We ran r2SCAN on ZrTaCoNi3 (Cc) and found that its density is 10.69 g/cm³, its mean distance to the nearest neighbour is 2.490 Å, its lattice constant a is 8.370 Å, its lattice constant b is 4.816 Å, its lattice constant c is 8.288 Å and its β of the conventional cell is 109.3 °. We ran r2SCAN on Sc6LuGaO (F-43m) (on the lattice of Y6LuGaO) and found that its density of states within about 0.2 eV of the Fermi level is 0.790 states/eV per atom. We ran GW (G0W0 from r2SCAN) on orthorhombic Pb2ZrSnO6 (Pmm2) (remark: doubtful: the step to a band edge, which was taken from another method's bands, may not hold here) and found that its computed band gap is 3.47 eV. When tetragonal WPd8 (I4/mmm) (+3.6% shear deformation between [100] and [001]) is calculated with GFN1-xTB (tight binding), the energy relative to the unstrained cell is 3.671 meV/atom and the shear stress is 2.075 GPa. When monoclinic Ta2MoGe2Si4 (C2) (under 3 GPa) is calculated with PBEsol, the volume is 14.3 Å³/atom. When PbSnBeSe3 (P21/m) is calculated with optB86b-vdW, the computed band gap is 0.54 eV. When tetragonal BaZnGa2In (I-4m2) is calculated with PBEsol, the volume is 23.0 Å³/atom. We ran MACE-MPA-0 (machine-learned potential) on hexagonal TmZnIn (P63/mmc) (remark: without LO-TO splitting) and found that its top optical phonon is 165 cm-1. We ran WC on trigonal SrScPt2Ga2 (P-3m1) and found that its computed band gap is 0.00 eV. We ran SevenNet-0 (machine-learned potential) on monoclinic CsH3Zn2S2O10 (C2/m) and found that its energy of formation is -1.47 eV/atom. We ran PBEsol on rhombohedral As6WO12 (R-3) and found that its energy of formation is -1.45 eV/atom. We ran PBEsol on tetragonal Au3Mg (I4/mmm) and found that its volume is 16.9 Å³/atom. In the lab, Au3Mg (Cmcm) shows a volume of 16.92 Å³/atom (diffraction). We ran PBEsol on trigonal Ru3Ir (P3m1) and found that its density of states within about 0.4 eV of the Fermi level is 0.806 states/eV per atom. When orthorhombic Cd2SbPO6 (Cmcm) is calculated with PET-OMat-S (machine-learned potential), the volume is 15.1 Å³/atom. When cubic EuPd3B (Pm-3m) is calculated with HSE06, the net moment is 1.44 μB/atom. When ScBiO4 (Cmmm) (-0.5% biaxial strain in the (010) plane) is calculated with LDA, the volume is 12.4 Å³/atom. We ran optPBE-vdW on cubic perovskite SrFeO3 (Pm-3m) (-1% biaxial strain in the (111) plane) and found that its density of states within about 0.2 eV of the Fermi level is 0.239 states/eV per atom, its spin polarisation near the Fermi level is -32.73 % and its largest spin moment on one atom is 2.783 μB. Experiment gives unstrained SrFeO3 (cubic perovskite, Pm-3m) an ordered moment of 2.7 μB (for Fe, 77 K, stoichiometric, helical order). We ran r2SCAN on tetragonal Au4Pd4Ge (I4/mmm) and found that its elastic constant C33 is 161.5 GPa, its elastic constant C44 is 36.83 GPa, its Poisson's ratio (Hill average) is 0.406, its longitudinal speed of sound in a polycrystal is 3.611 km/s, its transverse speed of sound in a polycrystal is 1.438 km/s and its elastic Debye temperature is 191.6 K. We ran HSE06 on ecandrewsite (ZnTiO3) (+1% uniaxial deformation along [0001], cell otherwise fixed) and found that its mean distance to the nearest neighbour is 1.903 Å, its shortest distance from O to its first shell of neighbours is 1.868 Å and its longest distance from O to its first shell of neighbours is 2.258 Å. We ran TASK on Rb2FeF5 (P4/mmm) (+3% uniaxial strain along [001]) and found that its largest spin moment on one atom is 4.342 μB. Measurements on unstrained Rb2FeF5 (Pnma) find an ordered moment of 3.5 μB (for Fe, 0 K, neutron diffraction). When hexagonal Y3CoAl3Si2 (P-62m) is calculated with r2SCAN, the volume is 18.8 Å³/atom. We ran rev-vdW-DF2 on Sn4S4Se3Te (P3m1) and found that its energy of formation is -0.37 eV/atom. When cubic Sc3CrN (Pm-3m) is calculated with r2SCAN (remark: not the ground state), the elastic constant C44 is 74.76 GPa, the largest spin moment on one atom is 4.386 μB, the Poisson's ratio (Hill average) is 0.224, the longitudinal speed of sound in a polycrystal is 7.225 km/s, the transverse speed of sound in a polycrystal is 4.311 km/s and the elastic Debye temperature is 543.9 K. We ran r2SCAN on AgAuSnO2 (C2/c) and found that its mean electron mass is 0.45 m_e. We ran HSE06 on monoclinic La6AgAuO12 (C2/m) (-4.5% biaxial strain in (001), no Poisson relaxation) and found that its mean distance to the nearest neighbour is 2.125 Å, its shortest distance from Ag to its first shell of neighbours is 1.943 Å and its longest distance from Ag to its first shell of neighbours is 1.943 Å. When trigonal ordered PtSe1.2Te0.8 (P-3m1) is calculated with r2SCAN (remark: doubtful: it includes the strain energy of another functional's geometry), the energy of formation is -0.40 eV/atom. We ran PBEsol on hexagonal VCoSi (P-62m) and found that its energy of formation is -0.60 eV/atom. When monoclinic TlCu7O4 (C2/m) is calculated with PBEsol, the energy of formation is -0.40 eV/atom. We ran HSE06 on HfSi3C2Ge2 (P-4m2) and found that its density of states within about 0.2 eV of the Fermi level is 0.214 states/eV per atom. We ran r2SCAN on orthorhombic Mn2Pd4SiGe (Amm2) (NM calculation) and found that its density of states within about 0.4 eV of the Fermi level is 1.055 states/eV per atom. We ran SCAN on tetragonal Li2PbCrO4 (I-42m) and found that its net moment is 0.25 μB/atom. When monoclinic C6H6BrN (P21/m) is calculated with r2SCAN+D3(BJ) (remark: doubtful), the hole mass (harmonic mean over directions) is 5.296 m_e.